crystal & symmetry & case & theory & result & measured \\
\hline
C₃Ta₂TiV₃ & P3m1 & N dopant on a C site (site 2 of 3), 8.33% N doping & DFT-r2SCAN & cell length a 2.989 Å; c-axis lattice parameter 14.14 Å; ⟨d⟩ from the doped site to its 6 NNs 2.095 Å; relative variation of the volume per atom -0.263 % & - \\
delafossite CeKS₂ & - & La dopant on a Ce site, on 1 of 7 sublattice sites & DFT-PBEsol & cell length a 4.163 Å; c-axis lattice parameter 21.72 Å; ⟨d⟩ from the doped site to its 6 NNs 2.873 Å; relative variation of the volume per atom 0.893 % & - \\
Al₃Pd₄Zr & R3̄m & - & DFT-r2SCAN & cell length a 4.317 Å; c-axis lattice parameter 23.16 Å & - \\
AlGa₂Hf₂ & P4/mbm & Sc dopant on a Hf site, on 1 of 16 sublattice sites & DFT-r2SCAN & cell length a 6.647 Å; c-axis lattice parameter 4.015 Å; ⟨d⟩ from the doped site to its 15 NNs 3.126 Å; relative variation of the volume per atom 0.237 % & - \\
B2 rhodium aluminide & - & - & DFT-r2SCAN & cell length a 2.978 Å & a = 2.981 Å (B2) \\
corundum-type indium sesquioxide & - & P dopant on an O site, on 1 of 18 sublattice sites & DFT-HSE06 & cell length a 5.555 Å; c-axis lattice parameter 15.01 Å; ⟨d⟩ from the doped site to its 4 NNs 2.580 Å; relative variation of the volume per atom 5.241 % & - \\
Mg₂GeO₄ (magnesium orthogermanate) & Fddd & - & DFT-HSE06 & cell length a 6.020 Å; b-axis lattice constant 9.609 Å; c-axis lattice parameter 10.78 Å; calculated density 3.946 g/cm³; mean nearest-neighbour distance 1.818 Å; minimum interatomic distance 1.750 Å & Mg2GeO4 (olivine, Pnma): density = 4.018 g/cm³ (298 K) \\
ordered Ga₀.₂₅Al₀.₇₅Sb & Pm & - & DFT-r2SCAN & cell length a 7.168 Å; b-axis lattice constant 4.346 Å; c-axis lattice parameter 7.528 Å & - \\
monoclinic Cu₂S₃Si & - & Sb dopant on a Si site, 16.7% Sb doping & DFT-r2SCAN & cell length a 6.337 Å; b-axis lattice constant 11.10 Å; c-axis lattice parameter 6.504 Å; ⟨d⟩ from the doped site to its 4 NNs 2.564 Å; relative variation of the volume per atom 3.119 % & - \\
Lu5Sn3O & Fmmm & P substituting for O, 1 in 4 & DFT-r2SCAN & cell length a 11.30 Å; b-axis lattice constant 11.29 Å; c-axis lattice parameter 13.78 Å; ⟨d⟩ from the doped site to its 4 NNs 2.479 Å; relative variation of the volume per atom 2.428 % & - \\
B₃Pd₇ & P6₃mc & C dopant on a B site, on 1 of 12 sublattice sites & DFT-r2SCAN & cell length a 7.635 Å; c-axis lattice parameter 4.879 Å; ⟨d⟩ from the doped site to its 6 NNs 2.160 Å; relative variation of the volume per atom 0.068 % & - \\
beta-B₂CaH₈ & P4₂/m & - & DFT-PBEsol & cell length a 6.579 Å; c-axis lattice parameter 4.312 Å & a = 6.88, c = 4.32 Å (powder, synchrotron X-ray diffraction) \\